DFT results

## Al9NiAgIr in P4mm
DFT (PBEsol) results
D_calc: 5.609 g/cc
nearest-neighbor distance averaged over all atoms: 2.702 Å
unit-cell parameter a: 3.897 Å
c-axis length: 11.73 Å
⟨d_NN⟩ (Ni site, 12-fold coordination): 2.713 Å

## GeSSe in P3m1
PBE+D3(BJ) results
D_calc: 4.902 g/cc
nearest-neighbor distance averaged over all atoms: 2.493 Å
unit-cell parameter a: 3.499 Å
c-axis length: 11.74 Å
⟨d_NN⟩ (Ge site, 6-fold coordination): 2.494 Å
observed: GeSSe (α): density 4 g/cm³

## RhHfGe in P-62m, -1% (0001) biaxial strain
DFT (PBEsol) results
cell volume per atom: 15.9 Å³ per atom

## Ru2SnSi in P21
MACE-MPA-0 (machine-learned potential) results
compression modulus: 158 GPa

## FeCoPt in Imm2
EAM (force field) results
polycrystalline shear modulus in the Voigt-Reuss-Hill approximation: 46.81 GPa
Hill Young's modulus E_H: 130.0 GPa
ν_VRH: 0.389
isotropic aggregate V_P: 4.256 km s⁻¹
v_t (polycrystal): 1.818 km s⁻¹
Debye temperature from elastic wave velocities: 266.4 K

## Al in I4/mmm
DFT (PBE) results
DOS at E_F: 0.457 states/eV per atom
average band velocity magnitude at E_F: 14.99 10⁵ m/s
E − E_fcc: 71.49 meV/atom

## rocksalt YN
rSCAN results
calculated direct band gap: 1.003 eV
observed: smallest direct gap 1.45 eV (powder, optical absorption edge)

## BAl3N4 in P-43m
DFT (PBE) results
remark: without LO-TO splitting
highest-frequency Γ mode without LO–TO splitting: 752 cm-1

## CdSnSSe in Pmm2
DFT (r2SCAN) results
density of electronic states g(E) within roughly 0.2 eV on either side of the Fermi level: 0.133 states/eV per atom

## NaTe2O6 in Fd-3m
MACE-MPA-0 (machine-learned potential) results
enthalpy of formation: -1.25 eV atom⁻¹

## Mo4GaSe8 in F-43m, +1.6% biaxial strain in the (001) plane
DFT (PBE) results
remark: doubtful
density of electronic states g(E) within roughly 0.4 eV on either side of the Fermi level: 0.366 states/eV per atom

## CuAu-ordered Ga2AsSb
PET-OMAD-S+D3(BJ) (machine-learned potential) results
enthalpy of formation: -0.15 eV atom⁻¹

## MgLiF3 in Pm-3m
HSE06@PBE results
calculated direct band gap: 8.520 eV

## NiPtIr6 in P-6m2
DFT (r2SCAN) results
density of electronic states g(E) within roughly 0.2 eV on either side of the Fermi level: 1.663 states/eV per atom

## In4Ga2P5As in Pm, +2% biaxial strain in the (100) plane
DFT (PBE) results
strain energy per atom: 5.470 meV/atom
mean in-plane stress (negative in compression): 1.752 GPa

## NiLiP2O7 in C2
r2SCAN+rVV10 results
largest local spin magnetic moment μ_spin: 0.979 μB

## rocksalt TbAs
DFT (PBEsol) results
density of electronic states g(E) within roughly 0.2 eV on either side of the Fermi level: 3.026 states/eV per atom
average band velocity magnitude at E_F: 0.484 10⁵ m/s
spin polarization around the Fermi energy: -95.66 %
largest local spin magnetic moment μ_spin: 5.801 μB
observed: ordered moment 7.7 μB (powder, for Tb, neutron diffraction)

## RbTlTe2 in P63/mmc, on the lattice of RbBiTe2
DFT (PBEsol) results
C11: 18.21 GPa
C12: 29.47 GPa
C13: 13.85 GPa
C33: 38.45 GPa
C44: 7.45 GPa

## CuPt-ordered Ga2PAs, +2.25% (0001) biaxial strain
DFT (PBE) results
cell volume per atom: 23.1 Å³ per atom

## HfVTiO6 in P3m1, at 10 GPa
DFT (r2SCAN) results
net magnetic moment μ: 0.11 Bohr magnetons per atom

## SnGaAu4 in R3
WC results
density of electronic states g(E) within roughly 0.2 eV on either side of the Fermi level: 0.296 states/eV per atom

## GaIn3Te2Se2 in P3m1, +2.4% (0001) biaxial strain
r2SCAN+D3(BJ) results
strain energy per atom: 7.935 meV/atom
mean in-plane stress (negative in compression): 1.624 GPa

## Be2HgCdSe4 in P3m1
PET-OMat-S (machine-learned potential) results
remark: without LO-TO splitting
highest-frequency Γ mode without LO–TO splitting: 532 cm-1

## Ru2Pt2GeSi in R3m
DFT (PBEsol) results
density of electronic states g(E) within roughly 0.4 eV on either side of the Fermi level: 0.746 states/eV per atom

## hexagonal close-packed Y, 6 GPa
DFT (r2SCAN) results
density of electronic states g(E) within roughly 0.2 eV on either side of the Fermi level: 1.725 states/eV per atom

## TiMg2SiO6 in R3
DFT (LDA) results
average electron effective mass: 2.04 m0

## Al3Nb3C5 in P63/mmc
DFT (r2SCAN) results
cell volume per atom: 11.2 Å³ per atom

## Al2Ni in P-3m1, +1.5% (0001) biaxial strain
DFT (LDA) results
remark: doubtful
average band velocity magnitude at E_F: 5.784 10⁵ m/s

## α-SnS in Pnma, -3% biaxial strain in the (100) plane
rev-vdW-DF2 results
cell volume per atom: 23.5 Å³ per atom
observed: unstrained SnS (Pnma): volume 24.54 Å³/atom (diffraction)

## WZ GaAs, uniaxially strained by +1.2% along [11-20]
hybrid DFT (HSE06) results
calculated band gap: 0.85 eV
observed: unstrained GaAs (zincblende, F-43m): band gap 1.43 eV

## Al3Ga2PSb4 in R3m, -1% (0001) biaxial strain
DFT (r2SCAN) results
unit-cell parameter a: 4.216 Å
c-axis length: 52.46 Å
D_calc: 4.555 g/cc
nearest-neighbor distance averaged over all atoms: 2.558 Å
shortest Ga–neighbor distance in the first coordination shell: 2.608 Å
longest Ga bond length in the first coordination shell: 2.644 Å

## breithauptite (NiSb), uniaxially strained by -2% along [0001]
DFT (PBEsol) results
minimum optical phonon frequency ω_min at the Γ point (imaginary modes negative): 131.7 cm-1